Computed values

Task: estimate the DFT (PBEsol) result for GaB2NP2 (P3m1) (using the GaB2NAs2 cell parameters).
Answer: calculated minimum direct energy gap 0.545 eV

Task: estimate the B3PW91 result for CdAl4As4Se (R3m).
Answer: calculated minimum direct energy gap 2.732 eV

Q: What does DFT-LDA give for SnS2 (P2_1/c)?
A: The calculated minimum direct energy gap is 1.376 eV.
Experimentally, SnS2 (CdI2 type (C6), P-3m1) has a smallest direct gap of 2.88 eV (direct transition, optical absorption).

Task: estimate the PBE0-1/3 result for Al7P2As3Sb2 (R3m) (under biaxial strain of +1.5% in the (10-10) plane).
Answer: calculated minimum direct energy gap 2.239 eV

Task: estimate the HSE06 hybrid DFT result for GePb2Te3 (P-3m1) (P = 6 GPa).
Answer: calculated minimum direct energy gap 0.744 eV

Q: What does DD-r2SCANH give for BaScGeF (P4/nmm)?
A: The calculated minimum direct energy gap is 1.691 eV.

Q: What does DFT-LDA give for InAl3P3As (Pmm2) (at 3 GPa)?
A: The calculated minimum direct energy gap is 1.398 eV.

Q: What does DD-RSH-CAM give for BiSbTe3 (P2_1/m)?
A: The calculated minimum direct energy gap is 0.919 eV.

Q: What does DFT (PBEsol) give for Ag3TaSSe3 (R3m) (under biaxial strain of -0.75% in the (0001) plane)?
A: The calculated minimum direct energy gap is 2.131 eV.

Task: estimate the rev-vdW-DF2 result for CuAu-ordered CuAlSe2.
Answer: calculated minimum direct energy gap 1.063 eV
As measured, CuAlSe2 (chalcopyrite, I-42d) has a band gap of 2.7 eV (298 K).

Task: estimate the GLLB-SC result for AlBr2 (C2/m).
Answer: calculated minimum direct energy gap 5.700 eV

Task: estimate the GW (G0W0 from PBEsol) result for tetragonal scheelite BiVO4 (I41/a) (+2% biaxial strain in the (001) plane, other dimensions held).
Answer: calculated minimum direct energy gap 3.668 eV

Q: What does evGW@r2SCAN give for CaIn2As2 (R-3m)?
A: The calculated minimum direct energy gap is 0.519 eV.

Q: What does DFT-LDA give for Cd3Zn4S6Se (R3m)?
A: The calculated minimum direct energy gap is 0.916 eV.

Task: estimate the rVV10 result for MoO3-II (under biaxial strain of +1.5% in the (001) plane).
Answer: calculated minimum direct energy gap 2.817 eV
When MoO3 (orthorhombic alpha-MoO3, Pnma) is measured, the smallest direct gap is 3.2 eV (nanostructure, diffuse reflectance spectroscopy).

Task: estimate the PBEsol+D3 result for Sb2S2Te (R-3m).
Answer: calculated minimum direct energy gap 0.451 eV